{"compound": "Ag3Ta5S12", "space_group": "Cm, no. 8", "method": "r²SCAN", "atomic volume [Å³/atom]": 20.8}
{"compound": "cubic perovskite AgCoF3", "method": "r2SCAN+U", "max. atomic moment [μ_B]": 2.61, "saturation magnetic polarisation Js [T]": 0.00, "E(lowest non-FM order) − E(FM) [meV per magnetic atom]": -57}
{"compound": "NaPrTc2O6", "space_group": "Pmn21, no. 31", "method": "r2SCANh", "remark": "4f levels left out", "computed smallest valence-to-conduction band separation at the same k-point [eV]": 2.40}
{"compound": "Ag2Se", "space_group": "P212121, no. 19", "method": "r²SCAN", "atomic volume [Å³/atom]": 20.1, "experiment": "volume 19.80 Å³/atom (diffraction)"}
{"compound": "AgGaGeSe4", "space_group": "I-4", "method": "DD-RSH-CAM with spin-orbit coupling", "computed band gap [eV]": 2.59, "experiment": "AgGaGeSe4 (tetragonal): band gap 2.27 eV"}
{"compound": "LaVN2", "space_group": "P4/mmm, no. 123", "method": "PBE", "atomic volume [Å³/atom]": 13.8}
{"compound": "Li3CrSb2", "space_group": "I-42d, no. 122", "method": "PBE", "net magnetization [Bohr magnetons per atom]": 0.50}
{"compound": "KMn2AsS", "space_group": "I4mm, no. 107", "method": "r2SCAN+rVV10", "max. atomic moment [μ_B]": 3.87, "saturation magnetic polarisation Js [T]": 0.00, "E(lowest non-FM order) − E(FM) [meV per magnetic atom]": -521}
{"compound": "BaYAlSe4", "space_group": "P21, no. 4", "method": "r2SCAN+rVV10", "atomic volume [Å³/atom]": 27.6}
{"compound": "Bi2O2IBr", "space_group": "P4mm, no. 99", "method": "HSE06", "computed band gap [eV]": 2.31, "experiment": "Bi2O2IBr (alloy, P4/nmm): band gap 1.86 eV (optical absorption edge)"}
{"compound": "Li6VCl8 Suzuki phase", "method": "PBE", "max. atomic moment [μ_B]": 2.42, "saturation magnetic polarisation Js [T]": 0.00, "E(lowest non-FM order) − E(FM) [meV per magnetic atom]": -1}
{"compound": "Sc2W3Ir3", "space_group": "P4/mmm", "method": "r²SCAN", "net magnetization [Bohr magnetons per atom]": 0.00}
{"compound": "Fe2VO4", "space_group": "R3m, no. 160", "method": "r2SCAN+U", "atomic volume [Å³/atom]": 10.8}
{"compound": "TiV(BO3)2", "space_group": "R-3, no. 148", "method": "r²SCAN", "atomic volume [Å³/atom]": 9.2}
{"compound": "KSrTiOsO6", "space_group": "F-43m, no. 216", "method": "HSE06", "Heyd–Scuseria–Ernzerhof (HSE06) energy gap Eg [eV]": 0.73}
{"compound": "Pd4As2Se7", "space_group": "P1, no. 1", "method": "r²SCAN", "modulus of volume elasticity [GPa]": 25, "shear modulus μ [GPa]": 13, "elastic modulus [GPa]": 34}